Simulation summary

barium aluminum oxide (#40) by DD-RSH-CAM -> calculated fundamental gap at the DD-RSH-CAM level 7.91 eV [expt.: BaAl2O4 (P63): optical gap 6.5 eV (roughly, at 10 K, by ultraviolet excitation spectroscopy, on a powder)]